First-principles data

In experiments on PtHfSi (Pnma), the volume is 15.91 Å³/atom (diffraction). PBEsol predicts that orthorhombic PtHfSi (space group Pnma, no. 62) has a volume of 15.7 Å³/atom. r2SCAN gives ZrHfN2 (space group P4/mmm) a volume of 11.8 Å³/atom. r2SCAN gives orthorhombic Ti3HfCN3 (space group Amm2, no. 38) a volume of 10.2 Å³/atom. PBE predicts that tetragonal AuLuSSe (space group I41md, no. 109) has a volume of 23.0 Å³/atom.